Simulation summary

We ran SCAN on HfZrNi$_2$Sn$_2$ (space group R3m) ([0001] axis strained uniaxially by +2%) and found that its V/N is 18.7 Å3/atom.

When hydrogen bromide phase III is calculated with rev-vdW-DF2, the V/N is 22.3 Å3/atom. Measurements on it find a volume of 23.36 Å³/atom (diffraction).

We ran GFN1-xTB (tight binding) on RuW$_7$ (space group Im$\bar{3}$m) ([111] axis strained uniaxially by -1.6%) and found that its V/N is 16.7 Å3/atom.

When BaTl$_2$ (space group P6$_3$/mmc) is calculated with DFT (PBEsol), the V/N is 33.0 Å3/atom.

When Ba$_2$SbI (space group P4/mmm) ((001) biaxial strain, ε = +0.8%) is calculated with revPBE+D3(BJ), the V/N is 44.3 Å3/atom.

When CdZnSn$_2$O$_6$ (space group R3) ((10$\bar{1}$0) biaxial strain, ε = -2.25%) is calculated with DFT (PBEsol), the V/N is 11.9 Å3/atom.

We ran PET-OMAD-S (machine-learned potential) on tungsten(VI) sulfide (WS$_3$) (space group Cmcm) and found that its V/N is 37.5 Å3/atom.

We ran MACE-MPA-0 (machine-learned potential) on SnSiO$_4$ (space group P$\bar{3}$m1) and found that its V/N is 22.3 Å3/atom.

We ran DFT (PBE) on Ni$_3$Cu$_3$Sn$_2$ (space group Pmm2) ([001] axis strained uniaxially by +2.4%) and found that its V/N is 13.8 Å3/atom.

We ran DFT (r2SCAN) on WGeSi (space group I4mm) and found that its V/N is 14.2 Å3/atom.

We ran DFT (PBE) on Ga$_2$BAs$_3$ (space group P3m1) and found that its V/N is 20.4 Å3/atom.

We ran DFT (LDA) on Fe$_3$Co$_2$Ni (space group P4/mmm) ([001] axis strained uniaxially by +2%) and found that its V/N is 10.6 Å3/atom.

When lanthanum oxytelluride (La$_2$O$_2$Te) (space group I4/mmm) ((001) biaxial strain, ε = -1%) is calculated with DFT (PBE), the V/N is 22.3 Å3/atom. In the lab, unstrained La2O2Te (I4/mmm) shows a volume of 22.26 Å³/atom (diffraction).

We ran rigid-ion Morse (force field) on Zr$_3$SnO$_8$ (space group R$\bar{3}$) and found that its V/N is 11.5 Å3/atom.

When ZrGeTe (space group P4/nmm) is calculated with rev-vdW-DF2, the V/N is 22.2 Å3/atom. Measurements on it find a volume of 21.42 Å³/atom (diffraction).

When MoReS3Se (space group P-6m2) (+3% biaxial strain in the (0001) plane) is calculated with PBE+D3(BJ), the V/N is 18.2 Å3/atom.

We ran PET-OMAD-S (machine-learned potential) on Re$_3$N$_2$S$_3$ (space group P$\bar{6}$2m) and found that its V/N is 12.4 Å3/atom.

When NbS2 (space group P-3m1) is calculated with GFN1-xTB (tight binding), the V/N is 15.3 Å3/atom.

When In4SeS3 (space group P-3m1) is calculated with PBE+D3(BJ), the V/N is 27.1 Å3/atom.

When Sc$_2$Ge$_2$Te$_5$ (space group P$\bar{3}$m1) ((0001) biaxial strain, ε = -1%) is calculated with rVV10, the V/N is 29.4 Å3/atom.

We ran DFT (PBE) on delta-caesium lead iodide and found that its V/N is 48.4 Å3/atom. When it is measured, the volume is 44.51 Å³/atom (295 K, diffraction).

When cubic perovskite caesium germanium bromide is calculated with MACE-MPA-0 (machine-learned potential), the V/N is 35.7 Å3/atom.

When potassium palladium(II) chloride (K$_2$PdCl$_4$) (space group P4/mmm) ((001) biaxial strain, ε = +1.5%) is calculated with PET-OMAD-S+D3(BJ) (machine-learned potential), the V/N is 26.9 Å3/atom. Experimentally, unstrained K2PdCl4 (P4/mmm) has a volume of 28.77 Å³/atom (diffraction).

We ran PET-OMAD-S (machine-learned potential) on NbTi4N5 (space group R-3m) and found that its V/N is 9.5 Å3/atom.